First-principles data

Within HSE06 hybrid DFT, MgCdSnS3 (P3m1) (+1% biaxial strain in the (11-20) plane) is found to have a volume of 21 Å³ per atom.

Na2PtS2 (#71) was studied in r2SCAN meta-GGA, where its volume equals 20 Å³ per atom.

Within PET-OMAD-S (machine-learned potential), Al2AsSb (#115) (+1.2% (001) biaxial strain) is found to have a volume of 26 Å³ per atom.

Within MACE-MPA-0 (machine-learned potential), α-Sn (Fd-3m) (-2.4% biaxial strain in the (001) plane) is found to have a volume of 35 Å³ per atom. As measured, unstrained Sn (Fd-3m) has a volume of 34.19 Å³/atom (diffraction).

Within GGA-PBEsol, Y2PdSn (#38) is found to have a volume of 24 Å³ per atom.

TiMo5CuAg (#25) was studied in PET-MAD-S 1.6 (machine-learned potential), where its volume equals 15 Å³ per atom.

Within r2SCAN meta-GGA, Cs2H2FCl3 (#42) (-2.4% [100] uniaxial strain) is found to have a volume of 28 Å³ per atom.

Within PBEsol+U, CaIrSi3 (#107) is found to have a volume of 17 Å³ per atom.

Within DFT-LDA, aluminum antimonide is found to have a volume of 28 Å³ per atom. When it is measured, the volume is 28.86 Å³/atom (diffraction).

beta-MoGe2 (I4/mmm) was studied in HSE06 hybrid DFT, where its volume equals 15 Å³ per atom. In the lab, MoGe2 (Pnma) shows a volume of 15.65 Å³/atom (diffraction).

Pt3Au2 (#164) (+3% (11-20) biaxial strain) was studied in GGA-PBEsol, where its volume equals 16 Å³ per atom.

Within r2SCAN+rVV10, Mo3STe5 (#156) is found to have a volume of 24 Å³ per atom.

Within HSE06+D3(BJ), Zr2PSe2 (#12) is found to have a volume of 21 Å³ per atom.

HfNbSi2C4 (#156) (-2.25% (0001) biaxial strain) was studied in GGA-PBEsol, where its volume equals 12 Å³ per atom.

Within r2SCAN meta-GGA, CoIr5 (#123) is found to have a volume of 14 Å³ per atom.

CsRb2PF6 (R3) was studied in r2SCAN meta-GGA, where its volume equals 21 Å³ per atom.

AgCd2InS4 (#121) (-3% (001) biaxial strain) was studied in PET-OMat-S (machine-learned potential), where its volume equals 25 Å³ per atom.

In3GaSe2S2 (#160) (-1% (0001) biaxial strain) was studied in PBEsol+D3, where its volume equals 25 Å³ per atom.

Y2SnSe4 (C2/m) was studied in BLYP, where its volume equals 32 Å³ per atom.

Within MACE-MPA-0+D3(BJ) (machine-learned potential), InSbS4 (P2/m) (-1% uniaxial strain along [010]) (remark: doubtful: it relaxed to a cell whose proportions differ from the given one's by over 8%) is found to have a volume of 22 Å³ per atom.

Within MACE-MPA-0 (machine-learned potential), ZrNiCuAl (#216) (+0.75% (001) biaxial strain) is found to have a volume of 15 Å³ per atom.

CrCu3 (#221) was studied in r2SCAN meta-GGA, where its volume equals 13 Å³ per atom.

WSi2C3 (#44) was studied in HSE06 hybrid DFT, where its volume equals 11 Å³ per atom.

In2S3 (R-3c) (-2% biaxial strain in the (11-20) plane) was studied in MACE-MPA-0 (machine-learned potential), where its volume equals 22 Å³ per atom. Experiment gives unstrained In2S3 (R-3c) a volume of 21.83 Å³/atom (diffraction).

Cd6Zn2SSe7 (#156) (+4.5% (0001) biaxial strain) was studied in rev-vdW-DF2, where its volume equals 29 Å³ per atom.

Within GGA-PBEsol, In2Ga3As4P (#8) is found to have a volume of 24 Å³ per atom.

Within MACE-MPA-0 (machine-learned potential), KHg2GaTe4 (#121) is found to have a volume of 37 Å³ per atom.

Within GGA-PBEsol, Ge2CSi5 (#82) is found to have a volume of 18 Å³ per atom.

KGa2F7 (#65) was studied in GGA-PBEsol, where its volume equals 12 Å³ per atom.

Within r2SCAN meta-GGA, D03-ordered triiron aluminide is found to have a volume of 12 Å³ per atom.

Within GGA-PBEsol, CoCuIn3 (P3m1) (+2% biaxial strain in the (11-20) plane) is found to have a volume of 18 Å³ per atom.

LaPdGa3 (#107) was studied in HSE06 hybrid DFT, where its volume equals 20 Å³ per atom.